Calculated properties

Hf3O2Te2Zr in #156 (lattice parameters set to Hf3ZrC2Te2 values) was studied in MS-B86bl, where its density of states within about 0.2 eV of the Fermi level equals 0.538 states/eV per atom.
Al2F8Hf in #12 (+2% biaxial strain in (010), no Poisson relaxation) was studied in G0W0+BSE, where its binding energy of the lowest direct exciton equals 1.544 eV, its energy of the lowest bright exciton equals 5.139 eV and its refractive index at 589 nm with excitons equals 1.551.
O3RuTi in #166 was studied in PET-OMat-S (machine-learned potential), where its elastic constant C44 equals 52.76 GPa, its Poisson's ratio (Hill average) equals 0.446, its longitudinal speed of sound in a polycrystal equals 5.830 km/s, its transverse speed of sound in a polycrystal equals 1.826 km/s and its elastic Debye temperature equals 276.6 K.
Within PBEsol+DMFT, Ti3VS3Se5 in P3m1 (+3% uniaxial strain along [1-100], other dimensions held) is found to have a theoretical band gap of 0.0 eV.
Au2InSeS2 in Cc (on the lattice of Cu2InSeS2) was studied in vdW-DF-cx, where its density of states within about 0.4 eV of the Fermi level equals 0.407 states/eV per atom.
Within HSE03, Cr2CuNi in #123 is found to have a density of states within about 0.4 eV of the Fermi level of 0.722 states/eV per atom, a spin polarisation near the Fermi level of -1.51 % and a largest spin moment on one atom of 3.168 μB.
Ag3Cu3Ti2 in #25 (ε_biax = +2.4% in the (001) plane) was studied in EAM (force field), where its energy relative to the unstrained cell equals 8.161 meV/atom and its mean in-plane stress, positive in tension equals 3.363 GPa.
C4H6N4O3Se2 in P-1 was studied in HSE06+D3(BJ), where its volume equals 11 Å³ per atom.
Within TASK, O6Pb2SrTi in #99 is found to have a theoretical band gap of 1.4 eV.
HfMn3Ta2 in #123 was studied in PBEsol+DMFT, where its largest lasting moment of a d shell in the paramagnet equals 0.231 μB, its largest instantaneous moment of a d shell equals 1.794 μB and its mass enhancement of the quasiparticles equals 1.317.
As measured, Co (P63/mmc) has an ordered moment of 1.71 μB (powder, for Co). hcp cobalt was studied in HISS, where its density of states within about 0.2 eV of the Fermi level equals 0.517 states/eV per atom, its spin polarisation near the Fermi level equals -59.64 % and its largest spin moment on one atom equals 2.099 μB.
CdSTe2Zn2 in #21 (ε_biax = +2% in the (001) plane) was studied in MS-B86bl (remark: doubtful: the gap is so narrow that the bands may be crossed or inverted), where its theoretical band gap equals 0.0 eV.
Within TASK, Co4GaSc5 in #123 (uniaxially strained by +2.4% along [100]) is found to have a net moment of 0.1 μB per atom.
In experiments on BiOF (P4/nmm), the band gap is 3.4 eV. Within HSE06+D3, bismuth oxyfluoride in #166 is found to have a theoretical band gap of 4.3 eV.
Ba2AgAu4Sb3 in P-4m2 (+2.25% uniaxial strain along [110], other dimensions held) was studied in r²SCAN, where its mean distance to the nearest neighbour equals 2.950 Å, its shortest distance from Ag to its first shell of neighbours equals 2.806 Å and its longest distance from Ag to its first shell of neighbours equals 2.806 Å.
Within PBEsol+SOC, VSb3S8 in R-3m (on the lattice of VSb3Se8) is found to have a theoretical band gap of 0.0 eV.